{"formula": "CuBiOTe", "sg": "P4/nmm", "case": "neutral O vacancy, 32-atom cell", "xc": "r2SCAN meta-GGA", "density of states N(E) averaged over approximately EF ± 0.4 eV [states/eV per atom]": 0.103}
{"formula": "trigonal ordered Mg0.25Zn0.75O (11-20)", "sg": "P3m1", "case": "4.8 Å thick", "xc": "SevenNet-l3i5 (machine-learned potential)", "surface formation energy [J m⁻²]": 1.02}
{"formula": "tetragonal HfTa2C3 (hafnium tantalum carbide)", "sg": "I4/mmm", "case": "point defect B_C (next to 4 Hf and 2 Ta), sublattice concentration 1/15", "xc": "r2SCAN+D3(BJ)", "density of states N(E) averaged over approximately EF ± 0.4 eV [states/eV per atom]": 0.277}
{"formula": "orthorhombic Na2ZnSe2 (sodium zinc selenide)", "sg": "Ibam", "case": "point defect N_Se, 12.5% N doping", "xc": "HSE06@PBE", "remark": "doubtful", "calculated largest gap near EF [eV]": 1.612, "experiment": "undoped Na2ZnSe2 (Ibam): band gap = 2.9 eV (powder, diffuse reflectance)"}
{"formula": "wurtzite magnesia (11-20)", "case": "8.3 Å thick", "xc": "MACE-MPA-0+D3(BJ) (machine-learned potential)", "surface formation energy [J m⁻²]": 1.72, "experiment": "MgO (Fm-3m): surface energy = 1.2 J/m² (single crystal, solid-vapour)"}
{"formula": "trigonal InAl5As6 (indium aluminum arsenide)", "sg": "P3m1", "case": "point defect In_Al (q = 0) (site 4 of 5), supercell size: 48 atoms, reference: pure elements", "xc": "r2SCAN+rVV10", "remark": "doubtful: it includes the strain energy of another functional's geometry", "formation energy [eV]": 0.53}
{"formula": "monoclinic HfZrS2Te2", "sg": "Pm", "case": "point defect Zr_Hf (q = 0) (site 2 of 2), 24-atom host supercell", "xc": "PBE+D3(BJ)", "average outward movement of the atoms coordinating the defect site [Å]": 0.033, "maximum host-atom displacement [Å]": 0.036}
{"formula": "B3N2P", "sg": "P3m1", "case": "(11-20) surface, 4.1 Å film", "xc": "DFT (PBE)", "remark": "doubtful: it includes the strain energy of another functional's geometry", "surface formation energy [J m⁻²]": 1.00}
{"formula": "BN", "sg": "P-6m2", "xc": "GW (G0W0@PBEsol)", "calculated energy band gap [eV]": 5.92, "experiment": "optical gap = 6.04 eV (deep-UV cryogenic micro-photoluminescence of the exciton)"}
{"formula": "orthorhombic In2AlP2Sb", "sg": "Imm2", "case": "point defect Vac_Al (q = 0), supercell size: 30 atoms, reference: pure elements", "xc": "AM05", "remark": "doubtful: it includes the strain energy of another functional's geometry", "formation energy [eV]": 2.55}
{"formula": "TiGe3O8", "sg": "P3m1", "xc": "MACE-MPA-0 (machine-learned potential)", "remark": "doubtful: the cell and its end members may not have kept one structure", "E_mix (ref. TiO2 and GeO2, both P63/mmc) [meV per atom]": -15.38}
{"formula": "LiScS2", "sg": "P-6m2", "case": "(11-20) surface, 13.0 Å film", "xc": "DFT (PBEsol)", "calculated energy band gap [eV]": 1.36}
{"formula": "trigonal Pb4CdSnTe6 (lead cadmium tin telluride)", "sg": "P-3m1", "case": "point defect Ag_Pb (site 2 of 2), sublattice concentration 1/12", "xc": "r2SCAN meta-GGA", "remark": "doubtful: it includes the strain energy of another functional's geometry", "substitutional energy [eV]": 1.31}
{"formula": "Pt2Pd3", "case": "(100) film, about 8 Å thick ({211} on the underlying cubic axes), with Ru for the outermost Pd", "xc": "DFT (PBEsol)", "magnetization M [μ_B/atom]": 0.35}
{"formula": "La2O2Se", "sg": "P-3m1", "case": "Eu substituting for La, 1 in 12", "xc": "r2SCAN meta-GGA", "remark": "doubtful: it includes the strain energy of another functional's geometry", "substitutional energy [eV]": 1.62}
{"formula": "trigonal ordered ZnS0.5Se0.5", "sg": "P3m1", "xc": "HSE06@PBE", "calculated energy band gap [eV]": 2.64}
{"formula": "CoIr2", "sg": "P-3m1", "case": "(0001) surface, 19.1 Å film", "xc": "PW91", "work function [eV]": 5.26}
{"formula": "Ni (nickel)", "case": "(001) slab, approx. thickness 9 Å, Ru instead of the outermost Ni", "xc": "DFT (PBEsol)", "density of states N(E) averaged over approximately EF ± 0.2 eV [states/eV per atom]": 1.591, "degree of spin polarisation around EF [%]": -26.72, "maximum local spin moment [Bohr magnetons]": 0.483}
{"formula": "ScInAl2N4", "sg": "I-4", "case": "neutral Sc-on-In antisite, 32-atom cell, from the pure elements", "xc": "revPBE", "remark": "doubtful: it includes the strain energy of another functional's geometry", "formation energy [eV]": -3.32}
{"formula": "rhombohedral ordered Sc0.5In0.5N (11-20)", "sg": "R-3m", "case": "9.8 Å thick", "xc": "DFT (PBEsol)", "conduction band minimum below the vacuum level [eV]": 3.81}
{"formula": "trigonal LaYO3 (lanthanum yttrium oxide)", "sg": "P3m1", "case": "(11-20) face, 7.6 Å thick", "xc": "BLYP", "conduction band minimum below the vacuum level [eV]": 1.21}
{"formula": "HfZrSi2", "sg": "Pmn21", "case": "(100) surface, 7.5 Å film", "xc": "r2SCAN meta-GGA", "remark": "doubtful: it includes the strain energy of another functional's geometry", "surface formation energy [J m⁻²]": 1.91}
{"formula": "Ba2LaNbO6", "sg": "C2/m", "case": "(010) surface, 12.3 Å film", "xc": "DFT (PBE)", "conduction band minimum below the vacuum level [eV]": 2.48}
{"formula": "MnP-type PdSi", "sg": "Pnma", "case": "(100) surface, 8.3 Å film", "xc": "DFT (PBE)", "DOS at the Fermi level [states/eV per atom]": 0.359}
{"formula": "PdAl2", "sg": "Fm-3m", "case": "(311) surface, 5.3 Å film", "xc": "DFT-LDA", "density of states N(E) averaged over approximately EF ± 0.2 eV [states/eV per atom]": 0.640}
{"formula": "tetragonal NaLiIn2Te4 (sodium lithium indium telluride)", "sg": "I422", "xc": "r2SCAN meta-GGA", "remark": "doubtful: it includes the strain energy of another functional's geometry", "E_mix (ref. NaInTe2 and LiInTe2, both I4/mcm) [meV per atom]": 1.317}
{"formula": "monoclinic In2GeSiO7", "sg": "Cm", "xc": "SevenNet-0 (machine-learned potential)", "cell volume per atom [A^3/atom]": 12.9}
{"formula": "Ge5S2Te3", "sg": "Cm", "case": "(010) surface, 6.0 Å film", "xc": "DFT (PBEsol)", "mean nearest-neighbour (NN) spacing [Å]": 2.520, "height difference between the highest and lowest nuclei in the film [Å]": 4.138, "shortest interatomic distance [Å]": 2.226}
{"formula": "portlandite (CaH2O2)", "case": "atomically thin sheet, 3-layer slab", "xc": "GLLB-SC", "calculated minimum direct band gap [eV]": 8.578}
{"formula": "rhombohedral Li2TaNbS6 (lithium tantalum niobium sulfide)", "sg": "R3", "xc": "DFT (PBE)", "E_form [eV atom⁻¹]": -0.96}
{"formula": "CdMgAlGa3O8", "sg": "R3m", "xc": "SevenNet-0 (machine-learned potential)", "shear sound speed (polycrystalline) [km/s]": 3.302, "Debye temperature from elastic constants [K]": 494.6}
{"formula": "tetragonal Fe2CoNi intermetallic", "sg": "P4/mmm", "case": "(110) face, 4.1 Å thick", "xc": "revPBE", "magnetization M [μ_B/atom]": 2.07}